MACE-MPA-0 (machine-learned potential) run on MgCdZn4O6 (space group P3) finished: arithmetic mean of the Voigt and Reuss shear moduli = 33.90 GPa, isotropic Young's modulus in the Voigt–Reuss–Hill (VRH) scheme = 92.60 GPa, elastic constant C11 = 162.7 GPa, elastic constant C12 = 96.32 GPa, elastic constant C13 = 85.85 GPa, elastic constant C33 = 174.1 GPa
PET-OMat-S (machine-learned potential) run on cubic silver tantalate (space group Pm-3m), constrained to the KTaO3 lattice finished: arithmetic mean of the Voigt and Reuss shear moduli = 79.58 GPa, isotropic Young's modulus in the Voigt–Reuss–Hill (VRH) scheme = 209.0 GPa, elastic constant C11 = 365.3 GPa, elastic constant C12 = 96.79 GPa, elastic constant C44 = 55.28 GPa, VRH Poisson's ratio = 0.313
PET-OMat-S (machine-learned potential) run on triclinic K2CaTiSe4 (space group P-1), P-1 ordered phase finished: arithmetic mean of the Voigt and Reuss shear moduli = 20.71 GPa, isotropic Young's modulus in the Voigt–Reuss–Hill (VRH) scheme = 51.59 GPa, highest Gamma-point phonon wavenumber of the calculated cell = 256.7 cm-1, energy relative to the ordered P2/m structure = -23.69 meV per atom, VRH Poisson's ratio = 0.246, longitudinal sound speed in the polycrystalline material = 4.101 km s⁻¹
CHGNet 0.3.0 (machine-learned potential) run on rhombohedral CoIn2SiO6 (space group R3) finished: arithmetic mean of the Voigt and Reuss shear moduli = 40.42 GPa, isotropic Young's modulus in the Voigt–Reuss–Hill (VRH) scheme = 107.5 GPa, elastic constant C11 = 234.7 GPa, elastic constant C12 = 130.0 GPa, elastic constant C13 = 58.30 GPa, elastic constant C33 = 104.2 GPa
MACE-MPA-0 (machine-learned potential) run on tetragonal Ti2FeIr2CuGa2 (space group P-4m2) finished: arithmetic mean of the Voigt and Reuss shear moduli = 54.06 GPa, isotropic Young's modulus in the Voigt–Reuss–Hill (VRH) scheme = 149.0 GPa, elastic constant C11 = 322.5 GPa, elastic constant C12 = 102.6 GPa, elastic constant C13 = 178.8 GPa, elastic constant C33 = 265.1 GPa
HSE run on CdMnSi (space group P4/nmm), on the lattice of MgMnSi (remark: doubtful) finished: arithmetic mean of the Voigt and Reuss shear moduli = 37.68 GPa, isotropic Young's modulus in the Voigt–Reuss–Hill (VRH) scheme = 74.54 GPa, elastic constant C11 = 80.64 GPa, elastic constant C12 = -3.69 GPa, elastic constant C13 = -6.82 GPa, elastic constant C33 = 92.45 GPa
MACE-MPA-0 (machine-learned potential) run on Sr3Ta2ZrO9 (space group P-3m1) finished: arithmetic mean of the Voigt and Reuss shear moduli = 68.46 GPa, isotropic Young's modulus in the Voigt–Reuss–Hill (VRH) scheme = 180.5 GPa, elastic constant C11 = 250.6 GPa, elastic constant C12 = 111.8 GPa, elastic constant C13 = 132.4 GPa, elastic constant C33 = 235.0 GPa
MACE-MPA-0+D3(BJ) (machine-learned potential) run on rhombohedral dipotassium oxide (space group R-3m) finished: arithmetic mean of the Voigt and Reuss shear moduli = 6.06 GPa, isotropic Young's modulus in the Voigt–Reuss–Hill (VRH) scheme = 16.74 GPa, elastic constant C11 = 45.22 GPa, elastic constant C12 = 25.25 GPa, elastic constant C13 = 14.77 GPa, elastic constant C33 = 25.34 GPa
PET-OMat-S (machine-learned potential) run on trigonal Fe9Al2Zn (space group P-3m1) finished: arithmetic mean of the Voigt and Reuss shear moduli = 50.60 GPa, isotropic Young's modulus in the Voigt–Reuss–Hill (VRH) scheme = 134.4 GPa, elastic constant C11 = 249.3 GPa, elastic constant C12 = 87.83 GPa, elastic constant C13 = 54.06 GPa, elastic constant C33 = 283.4 GPa
PET-OMat-S (machine-learned potential) run on tetragonal BeCo2Si (space group P4/mmm) finished: arithmetic mean of the Voigt and Reuss shear moduli = 111.4 GPa, isotropic Young's modulus in the Voigt–Reuss–Hill (VRH) scheme = 285.2 GPa, elastic constant C11 = 311.9 GPa, elastic constant C12 = 190.2 GPa, elastic constant C13 = 146.3 GPa, elastic constant C33 = 355.4 GPa
PET-OMat-S (machine-learned potential) run on tetragonal Hf4MnCu (space group P4/mmm) finished: arithmetic mean of the Voigt and Reuss shear moduli = 42.78 GPa, isotropic Young's modulus in the Voigt–Reuss–Hill (VRH) scheme = 114.8 GPa, elastic constant C11 = 206.7 GPa, elastic constant C12 = 77.90 GPa, elastic constant C13 = 87.65 GPa, elastic constant C33 = 169.2 GPa
MACE-MPA-0 (machine-learned potential) run on YCo2In (space group P63/mmc) finished: arithmetic mean of the Voigt and Reuss shear moduli = 40.13 GPa, isotropic Young's modulus in the Voigt–Reuss–Hill (VRH) scheme = 105.1 GPa, elastic constant C11 = 145.9 GPa, elastic constant C12 = 65.94 GPa, elastic constant C13 = 65.85 GPa, elastic constant C33 = 138.8 GPa
PET-OMat-S (machine-learned potential) run on orthorhombic MgCd2SSe2 (space group Imm2) finished: arithmetic mean of the Voigt and Reuss shear moduli = 16.67 GPa, isotropic Young's modulus in the Voigt–Reuss–Hill (VRH) scheme = 44.79 GPa, VRH Poisson's ratio = 0.344, longitudinal sound speed in the polycrystalline material = 3.980 km s⁻¹, v_t (polycrystal) = 1.943 km s⁻¹, Debye temperature from elastic wave velocities = 215.2 K
MACE-MPA-0 (machine-learned potential) run on tetragonal UCuC2 (space group P4/nmm) finished: arithmetic mean of the Voigt and Reuss shear moduli = 76.01 GPa, isotropic Young's modulus in the Voigt–Reuss–Hill (VRH) scheme = 202.6 GPa, elastic constant C11 = 296.5 GPa, elastic constant C12 = 175.1 GPa, elastic constant C13 = 132.9 GPa, elastic constant C33 = 338.4 GPa
MACE-MPA-0 (machine-learned potential) run on hexagonal close-packed lithium metal finished: arithmetic mean of the Voigt and Reuss shear moduli = 5.71 GPa, isotropic Young's modulus in the Voigt–Reuss–Hill (VRH) scheme = 15.20 GPa, ΔE vs. BCC = 1.40 meV per atom, VRH Poisson's ratio = 0.332, longitudinal sound speed in the polycrystalline material = 6.265 km s⁻¹, v_t (polycrystal) = 3.144 km s⁻¹ [lab value: Li (Im-3m): shear modulus 4.22 GPa, Poisson's ratio 0.346 (Voigt-Reuss-Hill average of measured elastic constants), longitudinal speed of sound 5.27 km/s (polycrystal, 295 K, ultrasonic pulse-echo), transverse speed of sound 2820 m/s (at 12 MHz); Li (bcc, Im-3m): Young's modulus 11.7 GPa]
vdW-DF run on trigonal RhTeBr (space group P3m1) finished: arithmetic mean of the Voigt and Reuss shear moduli = 12.88 GPa, isotropic Young's modulus in the Voigt–Reuss–Hill (VRH) scheme = 33.34 GPa, elastic constant C11 = 79.70 GPa, elastic constant C12 = 29.00 GPa, elastic constant C13 = 12.75 GPa
PET-OMat-S (machine-learned potential) run on tetragonal W2RuPt9 (space group P4/mmm) finished: arithmetic mean of the Voigt and Reuss shear moduli = 80.05 GPa, isotropic Young's modulus in the Voigt–Reuss–Hill (VRH) scheme = 217.0 GPa, elastic constant C11 = 330.0 GPa, elastic constant C12 = 206.8 GPa, elastic constant C13 = 215.4 GPa, elastic constant C33 = 316.8 GPa
GGA-PBEsol run on cubic CaY2O4 (space group Fd-3m) finished: arithmetic mean of the Voigt and Reuss shear moduli = 48.46 GPa, isotropic Young's modulus in the Voigt–Reuss–Hill (VRH) scheme = 128.2 GPa, elastic constant C11 = 165.8 GPa, elastic constant C12 = 97.45 GPa, elastic constant C44 = 61.22 GPa
PET-OMat-S (machine-learned potential) run on hexagonal YLuCu2Si2 (space group P-6m2) finished: arithmetic mean of the Voigt and Reuss shear moduli = 61.57 GPa, isotropic Young's modulus in the Voigt–Reuss–Hill (VRH) scheme = 152.0 GPa, elastic constant C11 = 208.8 GPa, elastic constant C12 = 57.39 GPa, elastic constant C13 = 64.45 GPa, elastic constant C33 = 107.9 GPa
MACE-MPA-0 (machine-learned potential) run on monoclinic Y4SeTe5 (space group C2/m), constrained to the Y4STe5 lattice finished: arithmetic mean of the Voigt and Reuss shear moduli = 19.96 GPa, isotropic Young's modulus in the Voigt–Reuss–Hill (VRH) scheme = 49.74 GPa, VRH Poisson's ratio = 0.246, longitudinal sound speed in the polycrystalline material = 3.339 km s⁻¹, v_t (polycrystal) = 1.939 km s⁻¹, Debye temperature from elastic wave velocities = 198.6 K
SevenNet-0 (machine-learned potential) run on tetragonal LiBa2PtO6 (space group P4/mmm) finished: arithmetic mean of the Voigt and Reuss shear moduli = 27.74 GPa, isotropic Young's modulus in the Voigt–Reuss–Hill (VRH) scheme = 75.82 GPa, elastic constant C11 = 154.8 GPa, elastic constant C12 = 47.61 GPa, elastic constant C13 = 76.69 GPa, elastic constant C33 = 144.8 GPa
PET-OMAD-S+D3(BJ) (machine-learned potential) run on ZrTeS4 (space group P2/m) finished: arithmetic mean of the Voigt and Reuss shear moduli = 28.49 GPa, isotropic Young's modulus in the Voigt–Reuss–Hill (VRH) scheme = 69.89 GPa, VRH Poisson's ratio = 0.227
PET-OMat-S (machine-learned potential) run on tetragonal Ir3Co2 (space group I4/mmm) finished: arithmetic mean of the Voigt and Reuss shear moduli = 163.9 GPa, isotropic Young's modulus in the Voigt–Reuss–Hill (VRH) scheme = 403.1 GPa, elastic constant C11 = 494.3 GPa, elastic constant C12 = 84.77 GPa, elastic constant C13 = 172.5 GPa, elastic constant C33 = 389.5 GPa
MACE-MPA-0 (machine-learned potential) run on rhombohedral TaIr3 (space group R-3m) finished: arithmetic mean of the Voigt and Reuss shear moduli = 191.8 GPa, isotropic Young's modulus in the Voigt–Reuss–Hill (VRH) scheme = 493.0 GPa, structural energy difference relative to the Pm-3m form = 37.36 meV per atom, VRH Poisson's ratio = 0.285, longitudinal sound speed in the polycrystalline material = 5.529 km s⁻¹, v_t (polycrystal) = 3.031 km s⁻¹